First-principles data

- BiSbS3 (space group P21/m): LDA (remark: doubtful) directionally averaged hole effective mass (harmonic mean) 0.350 m₀
- PtNiSi₂ (space group Pmc2₁), (010)-oriented surface, 5.8 Å thick film: PBEsol (remark: doubtful) D(E) averaged from about 0.2 eV below to about 0.2 eV above EF 0.623 states/eV per atom
- InGa3O6 (space group Cm), neutral O vacancy (site 1 of 6), 30-atom cell, from the pure elements: LDA (remark: doubtful: it includes the strain energy of another functional's geometry) ΔEf 4.6 eV
- MgZnSn₂O₆ (space group R3): PBE directionally averaged hole effective mass (harmonic mean) 2.174 m₀, arithmetic mean of the Voigt and Reuss shear moduli 57.90 GPa, Hill-averaged Young's modulus 152.8 GPa, c11 268.3 GPa, c12 121.5 GPa, c13 77.37 GPa
- Zr2GeSiO8 (space group I-4), Ta substituting for Zr (site 1 of 2), 1 in 8: PBE total spin moment per cell 1 μB, max. atomic spin moment ms 0.629 μB
- chalcopyrite MgSiN2 (space group I-42d), neutral Mg-on-Si antisite, 32-atom cell: PBEsol mean radial displacement of the defect's first coordination shell (positive outward) 0.256 Å, greatest distance moved by any host atom 0.265 Å
- rutile GeO2 (space group P42/mnm), (100) surface, 4.4 Å film: PBEsol ionization potential (IP) 8.6 eV
- tetragonal Pt₂Si: revPBE calculated bandgap energy 0.0 eV
- In₃As₂Sb (space group I-4m2), silicon-for-antimony substitution (Si_Sb), substituted fraction x = 1/5: PBE (remark: doubtful) total spin moment per cell 0.493 μB, max. atomic spin moment ms 0.042 μB
- HfN (space group P6₃/mmc), (10-10)-oriented surface, 8.1 Å thick film: PBEsol surface formation energy 2.4 J m⁻²
- SnSiGe (space group Cm): PET-MAD-S 1.6 (machine-learned potential) volume 26 Å³ per atom
- MgCdHgTe₃ (space group C222): PBEsol directionally averaged hole effective mass (harmonic mean) 0.160 m₀, excess enthalpy over a mechanical mixture of I-4m2 MgHg₂Te₃ and I-4m2 MgCd₂Te₃ 1.643 meV per atom
- delafossite AgAlO₂ (space group R-3m): HSE06@PBE calculated maximum gap around the Fermi energy 2.737 eV, calculated occupied-unoccupied gap 2.737 eV; vs lab value: band gap = 3.2 eV (3-layer polytype, powder, diffuse reflectance)
- HfTa₂Nb₃N₆ (space group Pm), neutral interstitial carbon (Cᵢ), 24 atoms per supercell, pure elements as reference: r2SCAN ΔEf 4.6 eV
- Ga₈Se₇S (space group Cm), atomically thin sheet, 2 layers thick: HSE06@PBE (remark: doubtful) ionization potential (IP) 6.0 eV
- spinel MnIn₂O₄: PBEsol lattice parameter a 9.013 Å; vs lab value: a = 9.007 Å (powder)
- löllingite (FeAs₂): HSE06 calculated maximum gap around the Fermi energy 1.259 eV, calculated occupied-unoccupied gap 1.259 eV; vs lab value: band gap = 0.2 eV (marcasite/loellingite type, 300 to 550 K, thermal gap, from slope Eg/2kT, resistivity vs temperature)
- tiemannite (HgSe): PBEsol (remark: doubtful) arithmetic mean of the Voigt and Reuss shear moduli 11.90 GPa, Hill-averaged Young's modulus 33.15 GPa, c11 58.71 GPa, c12 47.80 GPa, c44 19.92 GPa, ν_VRH 0.393; vs lab value: shear modulus = 14.8 GPa (isotropic average of measured elastic constants), C11 = 61 GPa (300 K), C12 = 51 GPa (single crystal), C44 = 22.7 GPa (zinc blende, 292 K, ultrasound), Poisson's ratio = 0.361 (isotropic average of measured elastic constants)
- Bi₅SbTe₉ (space group Cm), atomically thin sheet, 1-layer: PET-OMat-S+D3(BJ) (machine-learned potential) formation energy -0.1 eV per atom
- BeZnO₂ (space group P3m1), bismuth-for-zinc substitution (Bi_Zn) (site 1 of 3), substituted fraction x = 1/12: PBE calculated maximum gap around the Fermi energy 1.386 eV, calculated occupied-unoccupied gap 0.000 eV
- HfS₂, atomically thin sheet: LDA ionization potential (IP) 6.4 eV
- L12 PtCu₃, zinc-for-platinum substitution (Zn_Pt), substituted fraction x = 1/8: PBE D(E) averaged from about 0.4 eV below to about 0.4 eV above EF 0.348 states/eV per atom
- rock-salt PbSe (space group Fm-3m): PET-MAD-S 1.6 (machine-learned potential) arithmetic mean of the Voigt and Reuss shear moduli 21.88 GPa, Hill-averaged Young's modulus 56.88 GPa, c11 111.3 GPa, c12 15.37 GPa, c44 12.13 GPa, ν_VRH 0.300; vs lab value: shear modulus = 26.2 GPa (isotropic average of measured elastic constants), Young's modulus = 65.2 GPa (300 K, ultrasonic pulse-echo), C11 = 124 GPa (300 K), C12 = 19.3 GPa (300 K), C44 = 15.9 GPa (300 K), Poisson's ratio = 0.29 (300 K, ultrasonic pulse-echo)
- CdHgTe₂ (space group P3m1), neutral cadmium antisite on the tellurium site (Cd_Te) (next to 1 Cd and 3 Hg), 36 atoms per supercell, pure elements as reference: PBEsol (remark: doubtful) ΔEf 1.9 eV
- VO₂, slab cut parallel to the (100) plane, film thickness ~11 Å: PBEsol work function Φ 5.7 eV
- Ni8Mg3MnSn4 (space group Pm-3m): PBE volumetric mass density 7.656 g/cm^3, average nearest-neighbor distance ⟨dNN⟩ 2.629 Å, lattice parameter a 6.150 Å, average distance from Mn to its 8 nearest neighbors 2.594 Å, average distance from Mg to its 8 nearest neighbors 2.687 Å
- Zr₃Ti₂Si₃ (space group P6₃/mcm), neutral titanium monovacancy (V_Ti), 32 atoms per supercell, pure elements as reference: SevenNet-l3i5 (machine-learned potential) ΔEf 3.0 eV
- ScNbO₄ (space group Pc): PBEsol average distance from Nb to its 7 nearest neighbors 2.062 Å
- orthorhombic PtSi, (010)-oriented surface, 3.6 Å thick film: PBEsol surface formation energy 1.4 J m⁻²
- Si₃Ge₅ (space group P-43m): Tersoff (force field) arithmetic mean of the Voigt and Reuss shear moduli 57.20 GPa, Hill-averaged Young's modulus 139.7 GPa, alloy formation energy referenced to the Fd-3m phases of silicon and germanium 7.829 meV per atom, ν_VRH 0.221, empirical-model Hv 8.637 GPa, longitudinal wave speed cL in a polycrystal 6.097 km/s
- zinc-blende GaSb, sulfur-for-antimony substitution (S_Sb), substituted fraction x = 1/16: PBEsol (remark: doubtful) energy of substitution 0.0 eV
- Cs₂S₃ (space group Cmc2₁), (100)-oriented surface, 11.4 Å thick film: HSE06@PBE ionization potential (IP) 4.8 eV